First-principles data

1. ordered MgPb2S2.5Se0.5 in #25: PBEsol theoretical largest gap near E_F 0.525 eV, theoretical occupied-unoccupied gap 0.525 eV
2. cubic In2Ge2O7, substitutional Y on the In site, 1 in 8: HSE06 theoretical largest gap near E_F 3.272 eV, theoretical occupied-unoccupied gap 3.272 eV; vs expt.: undoped In2Ge2O7 (C2/m): band gap = 4.43 eV
3. LiAuP2 in C2/m, Sb substituting for P, 3.12% Sb: PBE0+SOC (remark: doubtful: the cell isn't fully relaxed) theoretical largest gap near E_F 1.505 eV, theoretical occupied-unoccupied gap 1.505 eV
4. HNiOF in #160, substitutional Pd on the Ni site, 1 in 7: DSH (remark: doubtful: the run may have ended in a false, metastable or unconverged electronic or spin state) theoretical largest gap near E_F 6.117 eV, theoretical occupied-unoccupied gap 6.117 eV, M_tot per cell 10 Bohr magnetons
5. MoSr3O6 in #148, substitutional Sc on the Sr site, 1 in 12: DD-RSH-CAM (remark: doubtful) theoretical largest gap near E_F 3.375 eV
6. YSc4InN6 in P3m1: HSE06 theoretical largest gap near E_F 1.393 eV, theoretical occupied-unoccupied gap 1.393 eV
7. Al6As5Sb in #115: MS-PBEl theoretical largest gap near E_F 1.382 eV, theoretical occupied-unoccupied gap 1.382 eV
8. ordered ScTa0.5Nb0.5O4 in #71: SCAN theoretical largest gap near E_F 2.622 eV, theoretical occupied-unoccupied gap 2.622 eV
9. Ti3SiO8 in #6, substitutional Bi on the Ti site (site 3 of 3), 1 in 6: PBEsol theoretical largest gap near E_F 1.371 eV, theoretical occupied-unoccupied gap 0.124 eV
10. AlInSc4N6 in #156: HISS theoretical largest gap near E_F 2.241 eV, theoretical occupied-unoccupied gap 2.241 eV
11. ZnMg2O3 in #131, substitutional Hg on the Zn site, 1 in 8: SCAN0 theoretical largest gap near E_F 4.233 eV, theoretical occupied-unoccupied gap 4.233 eV
12. HgZn7S6Se2 in P3m1, neutral Se vacancy (site 2 of 2), 48-atom cell: HSE06 theoretical largest gap near E_F 1.982 eV, theoretical occupied-unoccupied gap 1.982 eV
13. Au2BaO2 in #70: HSE06 theoretical largest gap near E_F 2.468 eV, theoretical occupied-unoccupied gap 2.468 eV
14. VCa2O3 in #12, neutral Ca-site vacancy, 48-atom cell: PBEsol theoretical largest gap near E_F 0.610 eV, theoretical occupied-unoccupied gap 0.000 eV
15. CdCsN3O6 in #146: GW (G0W0 from r²SCAN) theoretical largest gap near E_F 5.701 eV, theoretical occupied-unoccupied gap 5.701 eV
16. AuAgS in #11, neutral Au-site vacancy, 36-atom cell: HSE06+D3(BJ) theoretical largest gap near E_F 1.443 eV, theoretical occupied-unoccupied gap 0.000 eV
17. Pb3SnSeTe3 in Pmm2: LDA theoretical largest gap near E_F 0.205 eV, theoretical occupied-unoccupied gap 0.205 eV
18. Cs3H2F in #164, neutral Cs self-interstitial, 24-atom cell: RS-DDH theoretical largest gap near E_F 4.104 eV, M_tot per cell 1 Bohr magnetons, highest spin moment of any atom 0.029 Bohr magnetons
19. AlGaS3 in #62, neutral antisite Al on the Ga sublattice, 40-atom cell: GW (G0W0 from PBE) theoretical largest gap near E_F 4.093 eV, theoretical occupied-unoccupied gap 4.093 eV
20. Hf3N2O3 in #36, substitutional S on the N site (3-fold site), 1 in 8: HSE06 theoretical largest gap near E_F 3.791 eV, theoretical occupied-unoccupied gap 0.000 eV
21. GeS, neutral S-site vacancy in a sheet, 32-atom cell: HSE06 theoretical largest gap near E_F 1.825 eV, theoretical occupied-unoccupied gap 1.825 eV
22. ordered GaTe0.625S0.375 in #156, substitutional Se on the S site (site 2 of 3), 1 in 9: HSE06+D3(BJ) theoretical largest gap near E_F 0.799 eV, theoretical occupied-unoccupied gap 0.799 eV
23. Ga4In3P6As in #44, substitutional S on the P site (site 3 of 6), 1 in 12: HSE06 theoretical largest gap near E_F 1.322 eV, theoretical occupied-unoccupied gap 0.000 eV
24. post-perovskite MgGeO3 in Cmcm, P substituting for O (4-fold site), 1 in 18: HISS theoretical largest gap near E_F 2.823 eV, theoretical occupied-unoccupied gap 2.823 eV, M_tot per cell 1 Bohr magnetons, highest spin moment of any atom 0.481 Bohr magnetons; vs expt.: undoped MgGeO3 (Pbca): optical gap = 5.68 eV (polycrystal, 295 K, diffuse reflectance)